1. rhombohedral LaFeO3 (R-3c), spins parallel: PBEsol+U total magnetic moment per atom 1.0 μB/atom; vs measured: LaFeO3 (orthorhombic perovskite, Pnma): saturation moment per atom 0.0088 μB (single crystal, in a saturating field, weak ferromagnetic moment of canted antiferromagnet)
2. triclinic C8H9NTe (P-1): r²SCAN+D3(BJ) (remark: doubtful) direction-averaged hole mass mh (harmonic mean) 3.944 m_e
3. hexagonal Hf3PdCoAuAl3 (P-6): PET-OMat-S (machine-learned potential) heat of formation -0.6 eV per atom
4. double perovskite Ba2CdWO6 (Fm-3m): DFT-PBEsol computed smallest direct gap 3.273 eV
5. monoclinic Ba3SrAu2O (C2/m), -0.5% uniaxial strain along [010]: MACE-MPA-0 (machine-learned potential) strain energy per atom 0.104 meV/atom, axial stress under uniaxial loading (tensile positive) -0.199 GPa
6. TaVGe (I4/mmm): DFT-PBEsol heat of formation -0.4 eV per atom
7. FeSi-type CrGe, -0.75% uniaxial strain along [111]: DFT-HSE06 (remark: doubtful: the cell isn't fully relaxed) density of states N(E) averaged over approximately EF ± 0.2 eV 0.327 states/eV per atom, electron spin polarization in an energy window around EF -90.84 %, maximum spin magnetic moment on a single atom 2.706 μ_B, strain energy per atom 91.26 meV/atom, axial stress under uniaxial loading (tensile positive) -7.774 GPa
8. Gd2S3-type Y2O3 (Pnma), -3% uniaxial strain along [010]: DFT-HSE06 maximum distance from O to its first-shell neighbors 2.758 Å, mean transverse normal strain 0.791 %
9. wurtzite ZnO (P63mc), +2.4% biaxial strain in the (10-10) plane, other dimensions held: r²SCANh computed Eg 2.0 eV; vs measured: unstrained ZnO (wurtzite, P63mc): band gap 3.4 eV (300 K)
10. TiVCSi (P-3m1), -2.4% uniaxial strain along [0001], other dimensions held: PET-OMAD-S (machine-learned potential) strain energy per atom 7.486 meV/atom, axial stress under uniaxial loading (tensile positive) -8.594 GPa
11. orthorhombic SnSi5C2 (Pmm2), +1.8% shear strain between [010] and [100]: DFT-PBEsol density of states N(E) averaged over approximately EF ± 0.2 eV 0.282 states/eV per atom, strain energy per atom 0.857 meV/atom, stress in shear 1.077 GPa
12. hexagonal MgHf5 (P-62m), on the lattice of MgAg5: OFR2 density of states N(E) averaged over approximately EF ± 0.2 eV 0.764 states/eV per atom
13. trigonal SrPtTeO6 (P312): DFT-r2SCAN heat of formation -1.6 eV per atom
14. monoclinic SiGe7 (Cm): AM05 computed Eg 0.0 eV
15. InGaMgO4 (R3m), -0.8% biaxial strain in the (0001) plane: DFT (LDA) computed Eg 2.3 eV
16. trigonal InYAl2N4 (P3m1), +3% biaxial strain in the (0001) plane, other dimensions held: GW (G0W0@PBEsol) computed smallest direct gap 2.022 eV
17. tetragonal Cu5Al4 (I4/mmm): EAM (force field) GH 64.94 GPa, Young's modulus (Voigt–Reuss–Hill average) 172.6 GPa, single-crystal elastic constant C11 300.4 GPa, single-crystal elastic constant C12 71.87 GPa, single-crystal elastic constant C13 145.0 GPa, single-crystal elastic constant C33 196.2 GPa
18. tetragonal Rb2TeO2F4 (I4/m), -2.25% uniaxial strain along [100]: GW (G0W0@r²SCAN) computed smallest direct gap 7.478 eV, median of the optical transition energies 17.57 eV
19. monoclinic Pd2PtSn4 (C2/m): DFT-r2SCAN cell volume per atom 21 Å3/atom
20. trigonal Hf2SnS5Te (P3m1), +4.5% biaxial strain in the (0001) plane, other dimensions held: DFT-r2SCAN (remark: doubtful: the average over energy may be far from the value at the Fermi level itself, and can even change the other way) density of states N(E) averaged over approximately EF ± 0.2 eV 0.058 states/eV per atom
21. hexagonal Y3MnAl3Si2 (P-62m): optPBE-vdW cell volume per atom 19 Å3/atom
22. tetragonal TiRu2Ni (P4/mmm), on the lattice of WRu2Ni: DFT-r2SCAN average nearest-neighbor distance 2.643 Å, mean distance d_avg of the 12 nearest atoms from the Ti site 2.664 Å
23. tetragonal Cs5AgO2Te (P4/mmm): DFT-PBEsol GH 7.74 GPa, Young's modulus (Voigt–Reuss–Hill average) 20.58 GPa, single-crystal elastic constant C11 34.42 GPa, single-crystal elastic constant C12 9.00 GPa, single-crystal elastic constant C13 13.63 GPa
24. tetragonal LaNiO2 (P4/mmm): DFT-HSE06 (remark: doubtful) bulk modulus B0 153 GPa
25. tetragonal Ti5In4Ge (P4/mmm): DFT-r2SCAN mass per unit volume 6.990 g/cm^3, average nearest-neighbor distance 2.894 Å, a 2.958 Å, lattice parameter c 20.94 Å, mean distance d_avg of the 12 nearest atoms from the Ge site 2.817 Å
26. hexagonal PdTe (P63mc): rSCAN computed Eg 0.0 eV; vs measured: PdTe (P63/mmc): band gap 0 eV (a metal, no gap)
27. trigonal Ga2B2As3Sb (P3m1), -2% biaxial strain in the (10-10) plane: PBEsol+D3(BJ) density of states N(E) averaged over approximately EF ± 0.2 eV 0.154 states/eV per atom
28. orthorhombic Ir3WO8 (Immm): MACE-MPA-0 (machine-learned potential) (remark: without LO-TO splitting) highest Γ-point phonon frequency 659 1/cm
29. monoclinic Sc2InAuSe4 (P2/m): DFT-r2SCAN heat of formation -1.2 eV per atom
30. orthorhombic AgC4N3 (Ima2), +1.6% biaxial strain in the (010) plane: HSE06+D3(BJ) computed smallest direct gap 4.804 eV
31. tetragonal LaFe2Zn2C (P4/mmm), on the lattice of LaRu2Zn2C: DFT-r2SCAN density of states N(E) averaged over approximately EF ± 0.2 eV 0.647 states/eV per atom, electron spin polarization in an energy window around EF -21.46 %, single-crystal elastic constant C11 75.07 GPa, single-crystal elastic constant C12 149.1 GPa, single-crystal elastic constant C13 65.94 GPa, single-crystal elastic constant C33 177.4 GPa
32. ScIrCoGe (F-43m), at 20 GPa: WC density of states N(E) averaged over approximately EF ± 0.2 eV 0.327 states/eV per atom, Fermi velocity averaged over the Fermi surface 4.236 10⁵ m/s, electron spin polarization in an energy window around EF 79.14 %, maximum spin magnetic moment on a single atom 0.889 μ_B